First-principles data

At the vdW-DF-C09 level, Sn2CuO3 (P21/m) shows a net magnetic moment μ of 0.0 μB per atom.
According to MACE-MPA-0 (machine-learned potential), Sc8AsPS4 (#38) has a mean atomic volume of 19 A^3/atom.
According to DFT (PBEsol), LiRhSi2 (P21/m) has a bulk modulus of 101 GPa.
At the HSE06 hybrid DFT level, Cu3Se2 (#155) (at 8 GPa) shows a mean atomic volume of 16 A^3/atom. As measured, Cu3Se2 (P-421m) at ambient pressure has a volume of 17.56 Å³/atom (diffraction).
At the PET-MAD-S 1.6 (machine-learned potential) level, SrB2S4 (#87) shows a G_VRH of 14.44 GPa, a Hill Young's modulus E_H of 38.02 GPa, an E − E(R-3) of 16.82 meV per atom and a Hill-averaged Poisson ratio of 0.316.
According to r2SCAN meta-GGA, CuBS2 (#4) (+1.5% uniaxial strain along [001], other dimensions held) (remark: doubtful) has a harmonic mean of the directional hole effective masses of 1.620 mₑ.
At the r2SCAN+SOC level, Sc5Sb4Se (#87) (on the lattice of Sc5Sb4Te) shows a DOS near E_F (about ±0.2 eV) of 0.278 states/eV per atom.
According to WC, Al2Ba2O5 (#123) (remark: doubtful) has a harmonic mean of the directional hole effective masses of 0.950 mₑ.
At the MS-PBEl level, La2Pd4Al3Si (P-4m2) shows a mean atomic volume of 19 A^3/atom.
According to r2SCAN meta-GGA, Zn3In2Se6 (R3) (+1.5% uniaxial strain along [11-20]) has a computed VBM–CBM gap of 1.4 eV.
According to HSE06 hybrid DFT, Al2Zn2N2SO (#6) (on the lattice of Zn2Ga2N2SO) has an electron effective mass m* of 0.27 mₑ.
At the PBEsol+SOC level, HgMn2C (#166) shows a net magnetic moment μ of 1.1 μB per atom.